First-principles data

formula  symmetry  experiment  method  remark  result
LaCrPO₆  Cc, No. 9  -  r2SCAN+U  the magnetic order is undecided  highest magnetic moment on any atom 1.69 μB; magnetisation μ_0M 0.22 T; lowest energy among non-FM spin configurations, referenced to FM 0.0 meV per magnetic atom
IrWO₆  P2₁/c, No. 14  -  r²SCAN  -  highest magnetic moment on any atom 0.62 μB; magnetisation μ_0M 0.00 T; absolute DOS spin polarization at E_F 0.00 %; lowest energy among non-FM spin configurations, referenced to FM -84 meV per magnetic atom
VNiP  Pnma  -  r²SCAN  -  highest magnetic moment on any atom 1.29 μB; magnetisation μ_0M 0.00 T; absolute DOS spin polarization at E_F 0.00 %; lowest energy among non-FM spin configurations, referenced to FM -41 meV per magnetic atom
KBa₈Pt₄  C2/m, No. 12  -  r²SCAN  the magnetic order is undecided  highest magnetic moment on any atom 0.04 μB; magnetisation μ_0M 0.01 T; absolute DOS spin polarization at E_F 12 %
V₅Ge₃C  P6₃/mcm, No. 193  -  r²SCAN  -  highest magnetic moment on any atom 0.87 μB; magnetisation μ_0M 0.00 T; absolute DOS spin polarization at E_F 0.00 %; lowest energy among non-FM spin configurations, referenced to FM -9 meV per magnetic atom
Ba₄GaSn₃  Pmm2, No. 25  -  r²SCAN  the magnetic order is undecided  highest magnetic moment on any atom 0.10 μB; magnetisation μ_0M 0.02 T; absolute DOS spin polarization at E_F 44 %
Li3CrV4O8  C2/m  -  r2SCAN+U  the magnetic order is undecided  highest magnetic moment on any atom 2.41 μB; magnetisation μ_0M 0.00 T
MgMn₂Sb₂  P3̄m1, No. 164  -  r²SCAN  -  highest magnetic moment on any atom 4.18 μB; magnetisation μ_0M 0.00 T; lowest energy among non-FM spin configurations, referenced to FM -243 meV per magnetic atom
Ni3(PO4)(P2O7)  P21/c  -  HSE  the magnetic order is undecided  highest magnetic moment on any atom 1.73 μB; magnetisation μ_0M 0.00 T; lowest energy among non-FM spin configurations, referenced to FM -1 meV per magnetic atom
NiFeO(PO₄)  Pnma, No. 62  -  r2SCAN+U  -  highest magnetic moment on any atom 3.90 μB; magnetisation μ_0M 0.00 T; lowest energy among non-FM spin configurations, referenced to FM -69 meV per magnetic atom
FeIr5  C2/m  -  r²SCAN  -  highest magnetic moment on any atom 3.17 μB; magnetisation μ_0M 0.00 T; absolute DOS spin polarization at E_F 0.00 %; lowest energy among non-FM spin configurations, referenced to FM -61 meV per magnetic atom
γ-iron orthosilicate  Fd3̄m, No. 227  Fe2SiO4 (Pnma): ordered moment 4.4 μB (single crystal, for Fe, single-crystal neutron diffraction)  r2SCAN+U  -  highest magnetic moment on any atom 3.50 μB; magnetisation μ_0M 0.00 T; lowest energy among non-FM spin configurations, referenced to FM -6 meV per magnetic atom